DFT results

| Crystal | Space group | System | Theory | Remark | Result | measured |
|---|---|---|---|---|---|---|
| TcLa2N3 | #71 | no spin | DFT-r2SCAN | - | density 7.47 g/cm³; cohesive energy 5.91 eV/atom; states at Fermi level 0.674 per eV per atom | - |
| NaP4N7 (2 0 1) | #15 | - | DFT-r2SCAN | perhaps lowered by a distortion | surface energy 1.60 J/m2 | - |
| Al2SrSb2O7 | #155 | - | AFQMC on cohesion (with the RPA's size correction) | - | cohesive energy by AFQMC 5.35 eV per atom; share of the cohesive energy that comes from correlation 37 % | - |
| MgSrH4 | #36 | - | DFT-r2SCAN | - | shear modulus 29 GPa; Young's modulus 70 GPa | - |
| BeGeN2 (2 1 0) | #33 | - | DFT-r2SCAN | - | surface energy 2.29 J/m2 | - |
| Al4Y2Ba6O15 | #13 | - | DFT-r2SCAN | - | bulk modulus 104 GPa | Al4Y2Ba6O15 (phase not stated): bulk modulus 89.8 GPa (ceramic) |
| Ni2GdB2 (1 1 0) | #15 | - | DFT-r2SCAN | - | surface energy 1.92 J/m2 | - |
| half-Heusler SnRhNb (1 0 0) | - | - | DFT-r2SCAN | - | surface energy 2.21 J/m2 | - |
| VTi2O6 | #136 | - | r2SCAN+U | - | energy of formation -3.00 eV/atom | - |
| gamma-AlTi | - | - | DFT-r2SCAN | the magnetic order is undecided | largest atomic moment 0.36 μB; magnetisation 0.00 T; size of the spin polarisation at Fermi level 0.00 %; lead of parallel spins over the best other order -1 meV per magnetic atom | - |
| Sn4IrLi | #140 | - | DFT-r2SCAN | - | volume 20.8 Å³/atom | volume 20.35 Å³/atom (diffraction) |
| Ga3Fe13 | #38 | - | r2SCAN+DMFT at 600 K with a fixed double counting | - | magnetic ions' share of the states at the poorer edge of the gap by DMFT, taken as 0 if there is no gap or a wide band sets it 0.00 %; mean lasting moment of the Fe atoms by DMFT 1.57 μB | - |
| PdSeS | #19 | - | vdW-DF3-opt2 | - | energy of formation -0.28 eV/atom | - |
| SnCdAg2Te4 | #82 | - | the RPA on the volume (on r2SCAN's orbitals) | - | volume by the RPA 33.11 Å³ per atom | - |
| TiPN3 | C2/c | no spin | DFT-r2SCAN | - | energy of formation -1.10 eV/atom | - |
| V2Hf3Ge3 | #193 | - | DFT-r2SCAN | - | density 10.53 g/cm³; energy above competing phases 4 meV/atom; cohesive energy 5.73 eV/atom; states at Fermi level 0.39 per eV per atom | - |